Computed values

r2SCAN+rVV10 gives orthorhombic Pr<sub>3</sub>GaO<sub>6</sub> (Cmc2<sub>1</sub>, no. 36) an atomic volume of 15.2 Å³/atom. r2SCAN+rVV10 predicts that cubic K<sub>3</sub>SbS<sub>4</sub> (potassium thioantimonate) (I-43m, no. 217) has an atomic volume of 28.0 Å³/atom. In the lab, K3SbS4 (Cmc21) shows a volume of 29.12 Å³/atom (diffraction).